Cs3Au7 (P-1)
functional: r2SCAN
ratio of the second-greatest to the greatest of the three principal plasma energies: 0.99
share of sunlight that a flat surface absorbs: 42 %
transmittance of daylight through a film 10 nm thick: 66 %
plasmonic quality −ε1/ε2 at 633 nm: 0.73
reflectance at 633 nm: 49 %
contrast of the reflectance between polarisations at 633 nm: 53 points

Ni1 O3 Sr1 (10-1) (C2/c), no spin
functional: r2SCAN+rVV10
surface energy: 1.15 J/m2

Ba1 Sn1 (Cmcm)
functional: r2SCAN
logarithmic mean energy of the phonons that couple in r2SCAN: 8.2 meV
product of λ and the phonons' mean square energy: 15 meV²

C1 Si1 (R-3m)
functional: r2SCAN
volume: 18.3 Å³/atom
measured: C1 Si1 (R3m): volume 10.33 Å³/atom (diffraction)